Computed values

| compound | space group | system | functional | remark | volume [A^3/atom] | observed |
|---|---|---|---|---|---|---|
| wurtzite InP | P63mc | - | PBE | - | 26.4 | InP (F-43m): volume 25.27 Å³/atom (diffraction) |
| CuAu-I ordered InGaAs2 | P-4m2 | - | vdW-DF-cx | - | 25.5 | - |
| La3RuAl2O9 | P4/mmm | - | SevenNet-l3i5 (machine-learned potential) | - | 11.7 | - |
| Fe3Pt2Ni3 | Pmmm | - | PBE | - | 12.6 | - |
| In6SbAs5 | P3m1 | under uniaxial strain of -3% in the [0001] direction | GFN1-xTB (tight binding) | - | 28.9 | - |
| Cu3CoNi2P3 | Amm2 | -1.5% biaxial strain in the (010) plane | vdW-DF-C09 | - | 11.5 | - |
| NaInO2 | R-3m | at 20 GPa | PBEsol | - | 10.7 | - |
| Mn | Fm-3m | - | revPBE | - | 11.0 | Mn (I-43m): volume 12.21 Å³/atom (298 K, diffraction) |
| Nb2O5 | Cmmm | under uniaxial strain of +1.2% in the [100] direction | PBE | - | 14.1 | unstrained Nb2O5 (C2/c): volume 11.91 Å³/atom (diffraction) |
| α-MoO3 | Pnma | - | rVV10 | - | 12.9 | volume 12.69 Å³/atom (diffraction) |
| HfTiGe2 | Pmma | +0.75% isotropic strain within the (001) plane | PBE | - | 17.8 | - |
| orthorhombic PdGe | - | +1% isotropic strain within the (010) plane | PET-MAD-S 1.6 (machine-learned potential) | - | 16.3 | unstrained PdGe (Pnma): volume 15.75 Å³/atom (diffraction) |
| WMo | Ama2 | - | SCAN | - | 15.8 | - |
| 3R-MoS2 | R3m | - | PET-OMat-S+D3(BJ) (machine-learned potential) | - | 17.5 | volume 17.73 Å³/atom (diffraction) |
| 4H-Au | P63/mmc | - | PET-OMat-S (machine-learned potential) | - | 18.0 | Au (Fm-3m): volume 16.96 Å³/atom (diffraction) |
| Bi2Te2S | R-3m | +2.4% biaxial strain in the (0001) plane | PET-OMAD-S+D3(BJ) (machine-learned potential) | - | 29.2 | unstrained Bi2Te2S (R-3m): volume 32.48 Å³/atom (diffraction) |
| MnZnO3 | R32 | +1.5% isotropic strain within the (0001) plane | PBEsol | - | 9.7 | - |
| C15 NaAu2 | - | -0.5% isotropic strain within the (001) plane | PBE | - | 20.8 | unstrained NaAu2 (Fd-3m): volume 20.16 Å³/atom (diffraction) |
| orthorhombic ZnSiN2 | Pna21 | under uniaxial strain of +1.5% in the [100] direction | PBE | - | 10.6 | - |
| BP | P-6m2 | - | SevenNet-l3i5 (machine-learned potential) | doubtful: it relaxed to a cell whose proportions differ from the given one's by over 8% | 10.9 | BP (F-43m): volume 11.68 Å³/atom (diffraction) |
| Ag2SnBr4Cl2 | I4/mmm | - | AM05 | - | 27.3 | - |
| Ruddlesden-Popper Sr2ZrO4 | - | - | PET-MAD-S 1.6 (machine-learned potential) | - | 15.5 | - |
| Ta3Mo5 | Pmmm | +3% isotropic strain within the (010) plane | EAM (force field) | - | 16.9 | - |
| GeSc2S2Te2 | I-4m2 | - | r2SCAN | - | 25.2 | - |